{"formula": "TiMoS2Te2", "sg": "P-6m2", "xc": "r2SCAN+rVV10", "net spin moment [Bohr magnetons per atom]": 0.0}
{"formula": "Hg1 Pb4 Se1 Te4", "sg": "I4/mmm", "xc": "hybrid DFT (HSE06)", "onset of the high-absorption region (α ≥ 10/μm) [eV]": 1.550, "589 nm reflectivity [%]": 55.84, "k at 589 nm": 2.438, "n at 193 nm": 0.983, "k at 193 nm": 1.470}
{"formula": "delta-VPO5", "case": "+2% axial strain along [001] at fixed cross-section", "xc": "WC", "electron band mass [m₀]": 2.61}
{"formula": "Ti5Sn3", "sg": "P63/mcm", "xc": "rev-vdW-DF2", "density of states N(E) averaged over approximately E_F ± 0.4 eV [states/eV per atom]": 0.979}
{"formula": "O9 Si4 Sn1", "sg": "C2", "case": "under an applied pressure of 6 GPa", "xc": "MGGAC", "remark": "doubtful", "electron band mass [m₀]": 1.32}
{"formula": "tin platinum telluride (SnPt3Te8)", "sg": "P2/m", "xc": "DFT (PBEsol)", "remark": "doubtful: it relaxed to a cell whose proportions differ from the given one's by over 8%", "density of states N(E) averaged over approximately E_F ± 0.4 eV [states/eV per atom]": 0.387}
{"formula": "lutetium tantalum oxide (Lu6TaO12)", "sg": "R-3", "case": "using the Sc6TaO12 cell parameters", "xc": "DFT (r2SCAN)", "density of states N(E) averaged over approximately E_F ± 0.4 eV [states/eV per atom]": 0.403}
{"formula": "Pb3 S1 Se1 Sn1 Te2", "sg": "Pmm2", "case": "biaxially strained by -1.6% in the (001) plane", "xc": "hybrid DFT (HSE06)", "remark": "doubtful: the cell may not be fully relaxed", "volume [Å³/atom]": 30}
{"formula": "Ga8 S3 Se5", "sg": "P3m1", "case": "biaxially strained by +1% in the (0001) plane", "xc": "PET-MAD-S 1.6+D3(BJ) (machine-learned potential)", "volume [Å³/atom]": 24}
{"formula": "Ge3 S2 Te4", "sg": "P3m1", "case": "under an applied pressure of 4 GPa", "xc": "N12-SX", "theoretical bandgap energy [eV]": 0.0}
{"formula": "NbMo8", "sg": "I4/mmm", "xc": "PET-OMat-S (machine-learned potential)", "lowest zone-centre optic mode frequency (negative when imaginary) [cm⁻¹]": 135.6}
{"formula": "intermetallic CaSrZn2Sn2", "sg": "P-3m1", "xc": "DFT (r2SCAN)", "density of states N(E) averaged over approximately E_F ± 0.2 eV [states/eV per atom]": 0.163}
{"formula": "barium molybdenum oxide (BaMoO4)", "sg": "I4_1/a", "case": "under an applied pressure of 16 GPa", "xc": "DFT (r2SCAN)", "electron band mass [m₀]": 1.97}
{"formula": "MgIn2CdCl6", "sg": "R3", "xc": "PET-OMAD-S (machine-learned potential)", "lowest zone-centre optic mode frequency (negative when imaginary) [cm⁻¹]": 22.90}
{"formula": "As1 Ba2 Bi1 Zn1", "sg": "P2_1/m", "case": "biaxially strained by -2% in the (010) plane", "xc": "DFT (r2SCAN)", "ΔE vs. the undeformed cell [meV atom⁻¹]": 5.608, "average in-plane stress (tensile positive) [GPa]": -1.182}
{"formula": "ZrNb2Mn", "sg": "P4/mmm", "xc": "revTPSS", "density of states N(E) averaged over approximately E_F ± 0.2 eV [states/eV per atom]": 0.962, "average v_F [10⁵ m/s]": 3.500}
{"formula": "Mg1 Pb3 Se3 Te1", "sg": "Pmm2", "xc": "hybrid DFT (HSE06)", "onset of the high-absorption region (α ≥ 10/μm) [eV]": 1.813, "589 nm reflectivity [%]": 45.35, "n at 589 nm": 4.896, "k at 589 nm": 1.037, "n at 193 nm": 1.203, "k at 193 nm": 1.620}
{"formula": "Br6 C4", "sg": "C2/m", "xc": "DFT (LDA)", "hole effective mass (harmonic mean over directions) [m₀]": 1.837}
{"formula": "C2 Se1 Te1 Ti4", "sg": "P-6m2", "xc": "SevenNet-l3i5 (machine-learned potential)", "polycrystalline shear modulus in the Voigt-Reuss-Hill approximation [GPa]": 50.66, "isotropic Young's modulus in the Voigt–Reuss–Hill (VRH) scheme [GPa]": 135.5, "second-order elastic constant C11 [GPa]": 207.2, "second-order elastic constant C12 [GPa]": 95.41, "second-order elastic constant C13 [GPa]": 105.8, "second-order elastic constant C33 [GPa]": 221.2}
{"formula": "As1 Ga1 In1 P1", "sg": "Pm", "xc": "DFT (PBEsol)", "ΔH_f [eV/atom]": -0.3}
{"formula": "Cd6 S2 Se3 Te1", "sg": "Pm", "xc": "Stillinger-Weber (force field)", "polycrystalline shear modulus in the Voigt-Reuss-Hill approximation [GPa]": 31.19, "isotropic Young's modulus in the Voigt–Reuss–Hill (VRH) scheme [GPa]": 78.36, "Poisson's ratio (Voigt–Reuss–Hill average)": 0.256, "longitudinal wave speed c_L in a polycrystal [km/s]": 4.153, "polycrystalline transverse sound velocity [km/s]": 2.377, "θ_D from elastic constants [K]": 260.0}
{"formula": "sodium lithium niobium telluride (NaLiNb2Te4)", "sg": "P-3m1", "xc": "DFT (PBEsol)", "remark": "doubtful", "ε_∞ (isotropic average)": 14.82, "long-wavelength refractive index n_∞ averaged over polarisation directions": 3.849}
{"formula": "Ca2CoWO6", "sg": "P21/c", "case": "spins ferromagnetic", "xc": "DFT (r2SCAN)", "net spin moment [Bohr magnetons per atom]": 0.3}
{"formula": "intermetallic MnPt4Pd3", "sg": "I4/mmm", "xc": "DFT (LDA)", "remark": "doubtful: it includes the strain energy of another functional's geometry", "ΔH_f [eV/atom]": -0.1}
{"formula": "Be2 P3 Sb1 Sn2", "sg": "C2", "xc": "DFT (r2SCAN)", "hole effective mass (harmonic mean over directions) [m₀]": 0.181, "polycrystalline shear modulus in the Voigt-Reuss-Hill approximation [GPa]": 48.61, "isotropic Young's modulus in the Voigt–Reuss–Hill (VRH) scheme [GPa]": 118.6, "Poisson's ratio (Voigt–Reuss–Hill average)": 0.220, "longitudinal wave speed c_L in a polycrystal [km/s]": 5.489}
{"formula": "cobalt nickel silicide (CoNi2Si6)", "sg": "I4/mmm", "xc": "DFT (r2SCAN)", "ΔH_f [eV/atom]": -0.4}
{"formula": "magnesium copper indium selenide (Mg2CuInSe4)", "sg": "P1", "case": "46% unlike-species pairs, Cm ordering", "xc": "DFT (r2SCAN)", "unit-cell parameter a [Å]": 4.174, "lattice parameter b [Å]": 7.216, "unit cell dimension c [Å]": 7.930, "ρ [g/cm^3]": 4.435, "mean nearest-neighbour distance [Å]": 2.501}
{"formula": "Sc2TiInO6", "sg": "R3", "case": "at 2 GPa", "xc": "LAK", "net spin moment [Bohr magnetons per atom]": 0.1}
{"formula": "vacancy-ordered double perovskite Rb2SeBr6", "sg": "Fm-3m", "case": "under an applied pressure of 4 GPa", "xc": "hybrid DFT (HSE06)", "theoretical bandgap energy [eV]": 2.1}
{"formula": "AlGaSSe2", "sg": "P43", "xc": "PET-OMat-S (machine-learned potential)", "ΔH_f [eV/atom]": -0.7}
{"formula": "C7H4BrNO", "sg": "P2_1", "xc": "rVV10", "volume [Å³/atom]": 11, "expt.": "volume 11.71 Å³/atom (100 K, diffraction)"}
{"formula": "indium fluoride (In2F3)", "sg": "C2/m", "xc": "hybrid DFT (HSE06)", "remark": "doubtful: it includes the strain energy of another functional's geometry", "ΔH_f [eV/atom]": -2.1}